First-principles data

PET-OMAD-S (machine-learned potential) run on Hf₄Ta₂CN₅ (P-3m1) finished: Hill shear modulus = 146.7 GPa, aggregate Young's modulus Y (VRH) = 370.6 GPa, elastic stiffness c11 = 479.1 GPa, elastic stiffness c12 = 161.0 GPa, elastic stiffness c13 = 148.4 GPa, elastic stiffness c33 = 475.8 GPa
SevenNet-0 (machine-learned potential) run on MgZn₅O₆ (C222), +1.5% strain applied along the [001] axis finished: strain energy = 0.448 meV atom⁻¹, σ (uniaxial, tension positive) = 0.796 GPa
GGA-PBEsol run on L21 MnNi₂Sb finished: a-axis length = 5.966 angstrom, ρ_calc = 9.199 g/cm3, average nearest-neighbor distance = 2.583 angstrom; vs measured: a = 6 Å (diffraction)
PET-OMAD-S (machine-learned potential) run on S₃MoO₁₂ (R-3) finished: Hill shear modulus = 100.7 GPa, aggregate Young's modulus Y (VRH) = 217.6 GPa, elastic stiffness c11 = 191.8 GPa, elastic stiffness c12 = -17.88 GPa, elastic stiffness c13 = 61.36 GPa, elastic stiffness c33 = 214.1 GPa
GGA-PBE run on ordered CdSe₀.₅Te₀.₅ (R3m), (0001)-plane biaxial strain: -1% finished: strain perpendicular to the (0001) plane = 0.797 %
GGA-PBEsol run on monoclinic aluminum niobate, -2.4% strain applied along the [100] axis finished: strain energy = 5.085 meV atom⁻¹, σ (uniaxial, tension positive) = -5.582 GPa
HSE06@PBE run on ordered Ga₀.₂₅Al₀.₇₅P₀.₂₅Sb₀.₂₅As₀.₅ (Amm2) finished: computed bandgap = 1.32 eV
SevenNet-l3i5 (machine-learned potential) run on B1 niobium carbide finished: formation energy = -0.53 eV atom⁻¹; vs measured: formation enthalpy -140.6 kJ/mol, or -0.7286 eV/atom (fcc, 298 K)
rigid-ion Morse (force field) run on MgCoO₂ (Pmc2₁), (001)-plane biaxial strain: -0.75% finished: volume per atom = 12.0 Å3/atom
GGA-PBEsol run on CuAlAsCl (R3m), (0001)-plane biaxial strain: +2.4% finished: directionally averaged hole effective mass (harmonic mean) = 0.366 m_0, strain energy = 8.586 meV atom⁻¹, average in-plane normal stress (+ tensile, − compressive) = 2.714 GPa
r2SCAN meta-GGA run on NbTi2Si2Ge (P2/m) finished: shortest center-to-vertex distance in the Si coordination polyhedron = 2.554 angstrom, longest Si–neighbour distance in the first coordination sphere = 3.068 angstrom
GGA-PBE run on Cs₂SnICl₅ (I4mm), (100)-plane biaxial strain: +1.5% finished: c-axis lattice parameter = 10.82 angstrom, ρ_calc = 3.348 g/cm3, average nearest-neighbor distance = 2.839 angstrom, shortest center-to-vertex distance in the Cl coordination polyhedron = 2.467 angstrom, longest Cl–neighbour distance in the first coordination sphere = 2.493 angstrom, strain perpendicular to the (100) plane = -0.946 %
DFT-LDA run on lithium indium diselenide (P-4m2) finished: computed bandgap = 1.03 eV; vs measured: LiInSe2 (Pna21): band gap 2.8 eV (295 K, optical absorption)
PW91 run on FeMnPdNi (Pmmm), in the FePtPdNi lattice finished: density of states within about 0.2 eV of the Fermi energy = 0.978 states/eV per atom, mean magnitude of the group velocity on the Fermi surface = 3.303 10⁵ m/s, spin polarisation in the vicinity of the Fermi level = -63.89 %, largest local spin magnetic moment μ_spin = 3.575 Bohr magnetons
GGA-PBEsol run on MgVPCl (P4/mmm), in the MgVPBr lattice finished: net magnetization = 0.00 μB/atom
MACE-MPA-0+D3(BJ) (machine-learned potential) run on HfSSe (P-3m1), 12% unlike-species pairs, P-3m1 ordering finished: volume per atom = 22.9 Å3/atom
GGA-PBEsol run on LaYCuS4 (I4mm), at 15 GPa finished: volume per atom = 17.4 Å3/atom
r2SCAN meta-GGA run on HfTiCN (P3m1) finished: density of states within about 0.2 eV of the Fermi energy = 0.345 states/eV per atom, mean magnitude of the group velocity on the Fermi surface = 4.512 10⁵ m/s
rev-vdW-DF2 run on MoTeO₆ (Pmn2₁), (010)-plane biaxial strain: -1% finished: strain energy = 2.009 meV atom⁻¹, average in-plane normal stress (+ tensile, − compressive) = -2.542 GPa
GGA-PBE run on Pb₄Sn₃S₅Se₂ (R3m), (0001)-plane biaxial strain: -3% finished: computed bandgap = 0.00 eV
LAK run on ordered W₀.₇₅Mo₀.₂₅Si₂ (C2/m) (remark: doubtful: it includes the strain energy of another functional's geometry) finished: formation energy = -0.26 eV atom⁻¹
PBE+D3(BJ) run on In₃Se₂S (Cm), (100)-plane biaxial strain: +1% finished: a-axis length = 20.05 angstrom, cell parameter along the b axis = 4.027 angstrom, c-axis lattice parameter = 9.515 angstrom, ρ_calc = 5.155 g/cm3, average nearest-neighbor distance = 2.603 angstrom, shortest center-to-vertex distance in the In coordination polyhedron = 2.542 angstrom
optB88-vdW run on ordered In₀.₅Ga₀.₅Se (R3m) finished: B0 = 29 GPa
r2SCAN meta-GGA run on GeSSe (C2) finished: formation energy = -0.18 eV atom⁻¹
GGA-PBE run on A-type Y2O3 (P-3m1) finished: volume per atom = 13.7 Å3/atom; vs measured: Y2O3 (Ia-3): volume 14.91 Å³/atom (diffraction)
GGA-PBEsol run on arsenic trisulfide, sheet, uniaxially strained in-plane by +2%, normal to a shortest lattice vector finished: a-axis length = 5.814 angstrom, cell parameter along the b axis = 8.687 angstrom, average nearest-neighbor distance = 2.269 angstrom, distance between the outermost atomic planes = 2.533 angstrom, shortest center-to-vertex distance in the S coordination polyhedron = 2.265 angstrom, longest S–neighbour distance in the first coordination sphere = 2.288 angstrom
GGA-PBEsol run on ordered TiSi₀.₅Ge₀.₅O₄ (Imm2), (001)-plane biaxial strain: -2% finished: strain energy = 9.430 meV atom⁻¹, average in-plane normal stress (+ tensile, − compressive) = -8.224 GPa
PBE+U run on Rb4MnPd3F12 (Cmmm) finished: volume per atom = 16.3 Å3/atom
DFT-LDA run on Zn₂PH (P-6m2) finished: lowest optical phonon frequency at Γ (imaginary shown as negative) = -427.7 1/cm
PET-MAD-S 1.6 (machine-learned potential) run on TaMo₃As₄ (P-6m2) finished: elastic stiffness c44 = 155.8 GPa, Poisson's ratio (Voigt–Reuss–Hill average) = 0.212, longitudinal sound speed in the polycrystalline material = 5.870 km/s, S-wave velocity of the polycrystalline material = 3.548 km/s, Debye temperature from elastic constants = 458.7 K
GGA-PBEsol run on AuAl2Bi2 (C2/c), +0.5% uniaxial strain along [001] finished: a-axis length = 11.69 angstrom, cell parameter along the b axis = 6.234 angstrom, c-axis lattice parameter = 6.461 angstrom, ρ_calc = 9.471 g/cm3, average nearest-neighbor distance = 2.694 angstrom, shortest center-to-vertex distance in the Al coordination polyhedron = 2.558 angstrom
PBE+D3(BJ) run on MoSSe (P6₃mc) finished: computed smallest valence-to-conduction band gap at the same k-point = 1.577 eV